DFT results

| crystal | symmetry | system | functional | cell volume per atom [Å³/atom] | observed |
|---|---|---|---|---|---|
| Al3Ru2 | I4/mmm, tetragonal | biaxial ε∥ = -3%, (110) plane | HSE06 hybrid DFT | 12.8 | - |
| I3NaSn | Cmc2_1, orthorhombic | - | rVV10 | 39.2 | - |
| gamma-AlTi | - | - | PET-MAD-S 1.6 (machine-learned potential) | 16.1 | - |
| CsH2I | Pmmn, orthorhombic | - | r²SCAN+D3(BJ) | 30.6 | - |
| TaNb5Cd3Ag | Amm2 | - | PET-MAD-S 1.6 (machine-learned potential) | 18.7 | - |
| cubic BaF2 | Fm-3m | - | PET-MAD-S 1.6+D3(BJ) (machine-learned potential) | 19.6 | volume = 19.86 Å³/atom (diffraction) |
| NiSiTa | F-43m, cubic | pressurized to 20 GPa | HSE12s | 13.6 | - |
| AsGaInN | P3m1, trigonal | - | BEEF-vdW | 20.1 | - |
| CuTaTiW | F-43m, cubic | - | rSCAN | 15.6 | - |
| Ga2Na2S3Se | R3m, rhombohedral | - | rVV10 | 26.5 | - |
| AlSe2 | P-1, triclinic | - | PET-OMat-S+D3(BJ) (machine-learned potential) | 24.9 | - |
| S5SeSnZr2 | P3m1, trigonal | - | rVV10 | 23.7 | - |